Simulation summary

When Ga₃PAsSb (P3m1, trigonal) is calculated with PET-OMat-S (machine-learned potential), the cell volume per atom is 24.8 Å³ per atom.
When L12 FePd₃ (Pm3̄m, cubic) (under biaxial strain of -2.4% in the (001) plane) is calculated with PBE, the cell volume per atom is 14.4 Å³ per atom.
We ran PBEsol on ordered Hf₀.₅Zr₀.₅Mo₂ (F4̄3m, cubic) (P = 10 GPa) and found that its cell volume per atom is 16.9 Å³ per atom.
We ran PBE on Ga₂InSbAs₂ (P3m1, trigonal) and found that its cell volume per atom is 27.8 Å³ per atom.
We ran PET-OMat-S (machine-learned potential) on Co₈MoNbTa₂ (P3m1, trigonal) (uniaxial strain ∥ [0001]: -0.8%) and found that its cell volume per atom is 12.4 Å³ per atom.
When monteponite (CdO) is calculated with PBE+D3(BJ), the cell volume per atom is 13.1 Å³ per atom. As measured, CdO (Fm-3m) has a volume of 12.95 Å³/atom (diffraction).
We ran PET-MAD-S 1.6 (machine-learned potential) on ordered Si₀.₅Ge₀.₅ (I4̄m2, tetragonal) and found that its cell volume per atom is 16.9 Å³ per atom.
We ran PBEsol on LiAgO (P4/mmm, tetragonal) (P = 2.5 GPa) and found that its cell volume per atom is 11.4 Å³ per atom.
We ran r²SCAN on BiNa₃ (Fm3̄m, cubic) and found that its cell volume per atom is 27.5 Å³ per atom.
We ran PBE+D3(BJ) on HfPtSe2Te2 (Pm) and found that its cell volume per atom is 24.4 Å³ per atom.
We ran LDA on InBP₂ (R3m, rhombohedral) and found that its cell volume per atom is 17.6 Å³ per atom.
We ran r²SCAN on W₂VGe₃Si₃ (I4mm, tetragonal) and found that its cell volume per atom is 14.0 Å³ per atom.
We ran PBEsol on Sn₂GeSiO₈ (C2/m, monoclinic) and found that its cell volume per atom is 10.3 Å³ per atom.
When ordered Sn₀.₂₅Si₀.₇₅C (P4̄3m, cubic) (uniaxial strain ∥ [111]: +1%) is calculated with PET-MAD-S 1.6 (machine-learned potential), the cell volume per atom is 11.8 Å³ per atom.
When delta-WC is calculated with PBE, the cell volume per atom is 10.5 Å³ per atom. Experiment gives it a volume of 10.38 Å³/atom (300 K, diffraction).
When ordered In₀.₂₅Al₀.₇₅Sb (Amm2, orthorhombic) (uniaxial strain ∥ [001]: -1%) is calculated with PET-OMAD-S (machine-learned potential), the cell volume per atom is 30.3 Å³ per atom.
When PbGeO₃ (Cm, monoclinic) (uniaxial strain ∥ [100]: -1%) is calculated with PET-OMAD-S (machine-learned potential), the cell volume per atom is 15.1 Å³ per atom. Experimentally, unstrained PbGeO3 (R-3) has a volume of 17.08 Å³/atom (293 K, diffraction).
We ran CHGNet 0.3.0 (machine-learned potential) on Pb4MnS2Te3 (C2/m) (+1% biaxial strain in the (001) plane) and found that its cell volume per atom is 31.1 Å³ per atom.
We ran LDA on TiZrBa₂O₆ (Fm3̄m, cubic) and found that its cell volume per atom is 13.2 Å³ per atom.
We ran PBE+D3(BJ) on ordered Mg₀.₂₅Zn₀.₇₅Te (Amm2, orthorhombic) and found that its cell volume per atom is 29.5 Å³ per atom.
We ran PBE+D3(BJ) on ordered Hf₀.₅Zr₀.₅Cl₃ (P312, trigonal) (P = 3 GPa) and found that its cell volume per atom is 21.7 Å³ per atom.
We ran r²SCAN on InSc₅N₆ (P4/mmm, tetragonal) and found that its cell volume per atom is 11.7 Å³ per atom.
We ran PET-OMAD-S (machine-learned potential) on delta3-MoN (uniaxial strain ∥ [0001]: -1.5%) and found that its cell volume per atom is 9.8 Å³ per atom. In experiments on unstrained MoN (P63mc), the volume is 10.01 Å³/atom (diffraction).
When HfGeSi₄N₈ (I4̄, tetragonal) (under biaxial strain of -4.5% in the (001) plane) is calculated with GFN1-xTB (tight binding), the cell volume per atom is 10.9 Å³ per atom.
We ran PBE on ordered Ga₀.₇₅Al₀.₂₅N (Cm, monoclinic) and found that its cell volume per atom is 11.5 Å³ per atom.
When SnMgN₂ (P3m1, trigonal) (under biaxial strain of -1.6% in the (112̄0) plane) is calculated with PBE, the cell volume per atom is 14.2 Å³ per atom.
We ran PET-OMAD-S (machine-learned potential) on KCuTiN2 (P-4m2) and found that its cell volume per atom is 15.5 Å³ per atom.
We ran PBE on Nb3C2 (P63/mmc) and found that its cell volume per atom is 13.6 Å³ per atom.
When ZnSnN2 (R-3m) is calculated with LDA, the cell volume per atom is 10.7 Å³ per atom.
We ran rigid-ion Morse (force field) on CaLi₂SiO₄ (P3₁21, trigonal) and found that its cell volume per atom is 11.1 Å³ per atom. Experimentally, CaLi2SiO4 (I-42m) has a volume of 10.33 Å³/atom (diffraction).
We ran PBE+D3(BJ) on VSe₂ (P3̄m1, trigonal) and found that its cell volume per atom is 18.8 Å³ per atom.
We ran PBEsol on SnSi9 (I-4) and found that its cell volume per atom is 21.3 Å³ per atom.